DFT results

Formula; Space group; Case; Functional; Remark; Result; expt.
LiF; Fm-3m; -0.5% biaxial strain in the (111) plane; DFT (PBEsol); -; "orientation-averaged phonon thermal conductivity at 300 K 15.34 W/(m·K); in-plane (⊥ c) lattice thermal conductivity at 300 K 15.35 W/(m·K); lattice thermal conductivity in the c direction at 300 K 15.31 W/(m·K); average lattice thermal conductivity of the isotopically pure crystal at 300 K 15.44 W/(m·K)"; unstrained LiF (Fm-3m): thermal conductivity 11.3 W/(m K) (300 K), thermal conductivity 0.1 W/(cm K) (273 K, lattice part, isotopically pure 7Li), thermal conductivity 14.2 W/(m K) (295 K, experimental value quoted from Sirdeshmukh's Alkali Halides handbook)
alpha-elemental boron; R-3m; (0001) plane strained biaxially by -3%; PET-OMat-S (machine-learned potential); -; "orientation-averaged phonon thermal conductivity at 300 K 146.9 W/(m·K); in-plane (⊥ c) lattice thermal conductivity at 300 K 130.9 W/(m·K); lattice thermal conductivity in the c direction at 300 K 178.8 W/(m·K); average lattice thermal conductivity of the isotopically pure crystal at 300 K 174.7 W/(m·K)"; "unstrained B (phase not stated): thermal conductivity 28.6 W/(m K) (polycrystal, 293 K); unstrained B (rhombohedral, R-3m): thermal conductivity 27 W/(m K) (298 K); unstrained B (β-B, R-3m): thermal conductivity 27 W/(m K)"
zinc-blende GaP; F-43m; -; PET-OMat-S (machine-learned potential); -; "orientation-averaged phonon thermal conductivity at 300 K 94.81 W/(m·K); average lattice thermal conductivity of the isotopically pure crystal at 300 K 104.3 W/(m·K)"; thermal conductivity 1.11 W/(cm K) (275 K)
zinc monoselenide; -; (001) plane strained biaxially by -0.75%; PET-MAD-S 1.6 (machine-learned potential); -; "orientation-averaged phonon thermal conductivity at 300 K 22.01 W/(m·K); in-plane (⊥ c) lattice thermal conductivity at 300 K 21.64 W/(m·K); lattice thermal conductivity in the c direction at 300 K 22.75 W/(m·K); average lattice thermal conductivity of the isotopically pure crystal at 300 K 23.41 W/(m·K)"; "unstrained ZnSe (F-43m): thermal conductivity 0.19 W/(cm K) (298 K), thermal conductivity 18 W/(m K) (polycrystal, CVD); unstrained ZnSe (sphalerite, F-43m): thermal conductivity 19 W/(m K)"
delafossite ScCuO2; R-3m; +3% biaxial strain in the (10-10) plane; DFT (PBEsol); doubtful; "orientation-averaged phonon thermal conductivity at 300 K 17.85 W/(m·K); lattice thermal conductivity in the c direction at 300 K 25.75 W/(m·K); average lattice thermal conductivity of the isotopically pure crystal at 300 K 18.16 W/(m·K)"; -
zinc aluminate spinel; Fd-3m; +0.8% axial strain in the [001] direction; PET-OMat-S (machine-learned potential); -; "orientation-averaged phonon thermal conductivity at 300 K 21.67 W/(m·K); in-plane (⊥ c) lattice thermal conductivity at 300 K 21.88 W/(m·K); lattice thermal conductivity in the c direction at 300 K 21.26 W/(m·K); average lattice thermal conductivity of the isotopically pure crystal at 300 K 22.24 W/(m·K)"; unstrained ZnAl2O4 (Fd-3m): thermal conductivity 27.3 W/(m K) (ceramic, 97.0% dense, xenon flash)
rorisite (CaFCl); -; (001) plane strained biaxially by -1.5%; PET-OMat-S (machine-learned potential); -; "orientation-averaged phonon thermal conductivity at 300 K 2.956 W/(m·K); in-plane (⊥ c) lattice thermal conductivity at 300 K 3.674 W/(m·K); lattice thermal conductivity in the c direction at 300 K 1.521 W/(m·K); average lattice thermal conductivity of the isotopically pure crystal at 300 K 2.978 W/(m·K)"; -
AlBNP; P3m1; under 2 GPa; PET-OMat-S+D3(BJ) (machine-learned potential); -; "orientation-averaged phonon thermal conductivity at 300 K 196.2 W/(m·K); in-plane (⊥ c) lattice thermal conductivity at 300 K 231.7 W/(m·K); lattice thermal conductivity in the c direction at 300 K 125.1 W/(m·K); average lattice thermal conductivity of the isotopically pure crystal at 300 K 200.8 W/(m·K)"; -
delafossite CuRhO2; R-3m; -; DFT (PBEsol); doubtful; "orientation-averaged phonon thermal conductivity at 300 K 62.70 W/(m·K); in-plane (⊥ c) lattice thermal conductivity at 300 K 64.46 W/(m·K); lattice thermal conductivity in the c direction at 300 K 59.18 W/(m·K); average lattice thermal conductivity of the isotopically pure crystal at 300 K 64.14 W/(m·K)"; -
MgHgS2; P-4m2; -; PET-OMat-S (machine-learned potential); doubtful; "orientation-averaged phonon thermal conductivity at 300 K 2.568 W/(m·K); in-plane (⊥ c) lattice thermal conductivity at 300 K 3.179 W/(m·K); lattice thermal conductivity in the c direction at 300 K 1.345 W/(m·K); average lattice thermal conductivity of the isotopically pure crystal at 300 K 2.605 W/(m·K)"; -
Ba2ZnTeO6; Fm-3m; -; PET-OMAD-S (machine-learned potential); -; "orientation-averaged phonon thermal conductivity at 300 K 3.050 W/(m·K); average lattice thermal conductivity of the isotopically pure crystal at 300 K 3.070 W/(m·K)"; -
double perovskite Ba2MgWO6; Fm-3m; at 10 GPa; PET-OMat-S (machine-learned potential); -; "orientation-averaged phonon thermal conductivity at 300 K 10.83 W/(m·K); average lattice thermal conductivity of the isotopically pure crystal at 300 K 11.02 W/(m·K)"; -
fluorite cadmium difluoride; -; -3% axial strain in the [001] direction; PET-MAD-S 1.6 (machine-learned potential); -; "orientation-averaged phonon thermal conductivity at 300 K 5.226 W/(m·K); in-plane (⊥ c) lattice thermal conductivity at 300 K 5.132 W/(m·K); lattice thermal conductivity in the c direction at 300 K 5.415 W/(m·K); average lattice thermal conductivity of the isotopically pure crystal at 300 K 5.246 W/(m·K)"; unstrained CdF2 (Fm-3m): thermal conductivity 4.4 W/(m K) (300 K, steady-state longitudinal heat flow), thermal conductivity 4.3 W/(m K) (300 K)
SrCaS2; P4/mmm; -; PET-MAD-S 1.6 (machine-learned potential); -; "orientation-averaged phonon thermal conductivity at 300 K 9.844 W/(m·K); in-plane (⊥ c) lattice thermal conductivity at 300 K 10.08 W/(m·K); lattice thermal conductivity in the c direction at 300 K 9.377 W/(m·K); average lattice thermal conductivity of the isotopically pure crystal at 300 K 10.00 W/(m·K)"; -
LiBGeO4; I-4; -; PET-MAD-S 1.6 (machine-learned potential); -; "orientation-averaged phonon thermal conductivity at 300 K 19.68 W/(m·K); in-plane (⊥ c) lattice thermal conductivity at 300 K 19.35 W/(m·K); lattice thermal conductivity in the c direction at 300 K 20.35 W/(m·K); average lattice thermal conductivity of the isotopically pure crystal at 300 K 20.53 W/(m·K)"; -
rock-salt zinc monoxide; -; -; DFT (PBEsol); -; "orientation-averaged phonon thermal conductivity at 300 K 9.270 W/(m·K); average lattice thermal conductivity of the isotopically pure crystal at 300 K 9.390 W/(m·K)"; ZnO (P63mc): thermal conductivity 60 W/(m K) (ceramic, 298 K, 0.5% porosity)